Calculated properties

orthorhombic CuC₂N₃ [#63] was studied in r2SCAN+D3(BJ), where its average volume per atom equals 12.7 A^3/atom. Within GFN1-xTB (tight binding), orthorhombic Ag₉Cu [#47] is found to have an average volume per atom of 18.5 A^3/atom. Within EAM (force field), α-W (-1% uniaxial strain along [110]) is found to have an average volume per atom of 15.4 A^3/atom. As measured, unstrained W (Im-3m) has a volume of 15.85 Å³/atom (298 K, diffraction). Within GGA-PBEsol, orthorhombic Fe₄Ni₅Pt [#38] is found to have an average volume per atom of 11.2 A^3/atom.